DFT results

Q: What does DFT (r2SCAN) give for Ti substituting for W in wolframite-type MgWO4 in P2/c (1 in 8)?
A: The lattice constant a is 4.677 Å, the b-axis length is 5.691 Å, the unit cell dimension c is 4.945 Å, the average distance from the dopant site to its 6 nearest neighbors is 1.985 Å and the per-atom volume change ΔV/V$_0$ is 0.361 %.

Measurements on CaFe2Si2 (I4/mmm) find a = 3.939 Å (powder X-ray diffraction).
Q: What does DFT (r2SCAN) give for CaFe2Si2 in I4/mmm?
A: The lattice constant a is 3.851 Å, the unit cell dimension c is 10.52 Å, the ρ$_{calc}$ is 4.428 g/cm^3, the average nearest-neighbor distance ⟨d$_{NN}$⟩ is 2.496 Å and the shortest nearest-neighbor distance is 2.371 Å.